| Compound | Space group | System | Functional | Result | measured |
|---|---|---|---|---|---|
| BaHfSe2S | Pnma | - | r2SCAN+rVV10 | E_form -2.02 eV atom⁻¹ | - |
| Ce2Ni2Sn | Immm | - | DFT-r2SCAN | E_form -0.50 eV atom⁻¹ | - |
| YAP (YAlO3) | - | - | PBE0 | electronic band gap at the PBE0 level 8.13 eV | - |
| K3ReH6 | Fm-3m | - | r2SCAN+rVV10 | atomic volume 15.3 Å^3/atom | - |
| AgHgSI | Pna2_1 | - | r2SCAN+rVV10 | magnetic moment per atom 0.00 Bohr magnetons per atom | - |
| HfCoAs | Pnma | - | DFT-r2SCAN | magnetic moment per atom 0.00 Bohr magnetons per atom | - |
| cubic Ca2Sn | - | - | r2SCANh | calculated smallest direct band-gap energy Eg,dir 1.38 eV; ρ_calc 3.08 g/cm^3 | Ca2Sn (Pnma): band gap 0.9 eV (298 K, from conductivity slope or optical absorption edge, not stated which), density 3.47 g/cm³ (single crystal, 273 K) |
| Zr5CSb3 | P6_3/mcm | - | DFT-r2SCAN | ρ_calc 7.70 g/cm^3; decomposition energy (negative if stable) -20 meV atom⁻¹; cohesive energy 5.74 eV atom⁻¹; DOS(EF) 0.69 per eV per atom | - |
| Li2DyErSe4 | R-3m | - | r2SCAN+rVV10 | E_form -1.96 eV atom⁻¹ | - |
| Na3VO4 | P-43n | - | DFT-r2SCAN | ρ_calc 2.77 g/cm^3; decomposition energy (negative if stable) 49 meV atom⁻¹; cohesive energy 4.70 eV atom⁻¹ | Na3VO4 (cubic): density 2.722 g/cm³ |
| ScOsB2 | Pnma | - | DFT-r2SCAN | calculated Eg 0.00 eV | band gap 0 eV (B2LuRu type, a metal, no gap) |
| B2SeS | R-3m | - | r2SCAN+rVV10 | magnetic moment per atom 0.00 Bohr magnetons per atom | - |
| C2N2S2 | C2 | - | r2SCAN+D4 | atomic volume 20.1 Å^3/atom | - |
| PCl3 | P2_1 | - | r2SCAN+D4 | lattice energy (E_latt) 42.5 kJ/mol | - |
| ZrBrCl | Pnma | - | r2SCAN+rVV10 | atomic volume 23.4 Å^3/atom | - |
| NbIBr2Cl | Immm | - | DFT-HSE06 | calculated Eg 1.58 eV | - |
| RbLi2P | Pmmn | - | LAK | ρ_calc 2.35 g/cm^3; decomposition energy (negative if stable) -17 meV atom⁻¹ | - |
| Cs2CdSn | Cmcm | no spin | DFT-r2SCAN | atomic volume 46.8 Å^3/atom | - |
| Na2Ca6O7 | P-3m1 | - | DFT-r2SCAN | E_form -2.80 eV atom⁻¹ | - |
| Cu2SiSe3 | Cc | - | HSEsol | magnetic moment per atom 0.00 Bohr magnetons per atom | - |
| Ru2P | Pnma | - | DFT-r2SCAN | calculated Eg 0.00 eV | - |
| SrYNI2 | C2/m | - | r2SCAN+rVV10 | E_form -1.68 eV atom⁻¹ | - |
| BaFe2O4 | I-4 | - | r2SCAN+U | ρ_calc 4.30 g/cm^3; decomposition energy (negative if stable) 57 meV atom⁻¹ | BaFe2O4 (hexagonal, P63/mmc): density 4.78 g/cm³ (298 K, X-ray) |
| ordered In0.2Al0.8As | I-4 | - | DFT-HSE06 | calculated Eg 2.15 eV | - |
| Ba3LaCu3NiO8 | C2/c | - | DFT-HSE06 | calculated Eg 2.70 eV | - |
| Mn6Co6BP5 | P-62m | - | DFT-r2SCAN | ρ_calc 7.13 g/cm^3; decomposition energy (negative if stable) 52 meV atom⁻¹; cohesive energy 4.48 eV atom⁻¹; DOS(EF) 0.48 per eV per atom | - |
| Fe4RuRh3 | P4/mmm | - | DFT-r2SCAN | E_form -0.18 eV atom⁻¹ | - |
| CsPbScO4 | P2_1/m | - | r2SCAN+rVV10 | bulk modulus B 64 GPa | - |
| La2Th2GeS5 | Pmn2_1 | - | DFT-PBE | calculated Eg 0.00 eV | - |
| (C12H8Cl)Cl | P-1 | - | r2SCAN+D4 | atomic volume 10.7 Å^3/atom | volume 10.75 Å³/atom (125 K, diffraction) |
| CsAu | Fm-3m | - | DFT-r2SCAN | ρ_calc 5.69 g/cm^3; decomposition energy (negative if stable) 58 meV atom⁻¹; cohesive energy 2.35 eV atom⁻¹ | CsAu (CsCl type, Pm-3m): density 7.065 g/cm³ |
| Li7V2O2Br9 | C2/m | - | r2SCAN+U+rVV10 | ρ_calc 3.85 g/cm^3; decomposition energy (negative if stable) 81 meV atom⁻¹ | - |